DFT results

formula  functional  remark  ω$_{max}$(Γ) [cm⁻¹]  measured
B3 aluminum antimonide  DFT-LDA  without LO-TO splitting  316  highest zone-centre phonon = 319 cm⁻¹ (infrared reststrahlen reflectivity)